Computed values

Na₂HOCl in P2₁/m
functional: r²SCAN
remark: without LO-TO splitting
top optical phonon: 3784 cm-1

Cr-Mn-Ru compound CrMn₂Ru in Fm3̄m, with the lattice vectors of CrMn₂Ni
functional: r²SCAN
remark: doubtful: a control may not isolate what it is meant to, or may not be quite as described
net moment: 2.5 μB/atom

praseodymium scandium silicide PrScSi in I4/mmm
functional: PBEsol+SOC
density of states within about 0.2 eV of the Fermi level: 3.165 states/eV per atom
largest spin moment on one atom: 2.072 μB
largest orbital moment on one atom, in size: 1.783 μB

sodium iridium telluride NaIrTe₂ in P3̄m1
functional: HSE
lowest optical phonon at the zone centre (negative if imaginary): 108.2 cm⁻¹

BaAg₂SiS₂Te₂ in C2, ε_biax = +0.8% in the (001) plane
functional: HSE
volume: 28 Å³/atom

La2Ag2ZnHgGa4 in C222
functional: GAM
density of states within about 0.4 eV of the Fermi level: 0.549 states/eV per atom
energy of mixing from LaAgZnGa2 and LaAgHgGa2 in the I-4m2 structure: 0.558 meV/atom

TiPTe in Immm, with the lattice vectors of TiPSe
functional: r²SCAN
lowest optical phonon at the zone centre (negative if imaginary): 139.8 cm⁻¹

potassium zinc arsenide KZnAs in P4/nmm
functional: PET-MAD-S 1.6 (machine-learned potential)
volume: 24 Å³/atom
expt.: KZnAs (P63/mmc): volume 26.43 Å³/atom (diffraction)

Ti-Cu compound Ti₃Cu₂ in I4/mmm, with the lattice vectors of Zr₃Cu₂
functional: GGA-PBEsol
density of states within about 0.2 eV of the Fermi level: 1.307 states/eV per atom

Ge₂BiAsSe₅ in Cm
functional: r²SCAN
energy of formation: -0.2 eV/atom

titanium vanadium oxide TiV₃O₆ in R3
functional: SOGGA
density of states within about 0.2 eV of the Fermi level: 0.491 states/eV per atom
spin polarisation near the Fermi level: 50.91 %
largest spin moment on one atom: 1.353 μB

Zn₃As₂O₈ in P1̄
functional: MACE-MPA-0 (machine-learned potential)
lowest optical phonon at the zone centre (negative if imaginary): 41.30 cm⁻¹

Zr-Ir-Li compound ZrIr₂Li in P4/mmm
functional: LAK
energy of formation: -0.6 eV/atom

Ba3Sr3P3ICl2 in Cm
functional: GGA-PBEsol
shear modulus (Hill average): 17.18 GPa
Young's modulus (Hill average): 43.47 GPa
highest zone-centre vibration of the computed cell: 246.7 cm⁻¹
energy of mixing from BaSrPCl and BaSrPI in the R3m structure: 14.87 meV/atom
Poisson's ratio (Hill average): 0.265
longitudinal speed of sound in a polycrystal: 3.649 km/s

V2MoAl in Ama2
functional: AM05
density of states within about 0.2 eV of the Fermi level: 1.301 states/eV per atom

monoclinic NO2 in P21/c, at 6 GPa
functional: r2SCAN+D3(BJ)
lattice constant a: 5.475 Å
lattice constant c: 5.975 Å
density: 2.532 g/cm³
expt.: NO2 (solid, Im-3) at ambient pressure: density 1.979 g/cm³ (78 K); NO2 (P21/c): a = 5.917, b = 4.758 Å (diffraction, on the paper's own axes)